Simulation summary

MACE-MPA-0+D3(BJ) (machine-learned potential) predicts that orthorhombic Cs₂SiP₂ in Ibam has a V/N of 31.3 Å³ per atom. As measured, it has a volume of 32.66 Å³/atom (diffraction).
r2SCAN+rVV10 predicts that orthorhombic SnPbMg₂S₄ in Pmm2 has a V/N of 21.7 Å³ per atom.
rSCAN predicts that trigonal AuMgBa₂ in P3m1 has a V/N of 44.7 Å³ per atom.
r2SCAN+D3(BJ)-ATM predicts that hexagonal ZnTe in P6₃mc has a V/N of 28.2 Å³ per atom. Experimentally, ZnTe (F-43m) has a volume of 28.22 Å³/atom (diffraction).
r2SCAN+SOC predicts that Ga3AsSb2 in P3m1 (at 6 GPa) has a V/N of 24.6 Å³ per atom.
GGA-PBEsol gives orthorhombic Ir₃Ru in Cmmm a V/N of 13.9 Å³ per atom.
MACE-MPA-0 (machine-learned potential) gives rhombohedral NbKSe₃ in R3̄ (remark: doubtful) a V/N of 31.6 Å³ per atom.
PBEsol+D3 predicts that tetragonal SnSrNa₂S₄ in I4̄2m has a V/N of 22.2 Å³ per atom. Experiment gives SnSrNa2S4 (R3c) a volume of 24.32 Å³/atom (296 K, diffraction).
r²SCAN gives monoclinic Bi₂Ni in C2/m (+0.8% [001] uniaxial strain) a V/N of 24.2 Å³ per atom.
rVV10 predicts that trigonal VWS₃Se in P3m1 (+1.5% (0001) biaxial strain) has a V/N of 19.3 Å³ per atom.
r2SCAN+SOC predicts that cubic Sn₂Ag in Fm3̄m (-0.8% (111) biaxial strain) has a V/N of 25.6 Å³ per atom.
r2SCAN+D3(BJ) predicts that Nb4Se7S in R3m has a V/N of 21.8 Å³ per atom.
r²SCAN predicts that Ta2NbN3 in P-62c has a V/N of 11.4 Å³ per atom.
BEEF-vdW gives Ag2NiSnS4 in Fmm2 a V/N of 23.2 Å³ per atom.
GGA-PBEsol predicts that In5Ga2N3As4 in R3m has a V/N of 20.9 Å³ per atom.
HSE predicts that orthorhombic Ni₅Re in Cmmm has a V/N of 11.1 Å³ per atom.